DFT results

PBEsol run on B4Mn in Immm, no. 71, spins 120° spiral finished: cell volume per atom = 7.2 A^3/atom [experimental value: B4Mn (C2/m): volume 7.33 Å³/atom (diffraction)]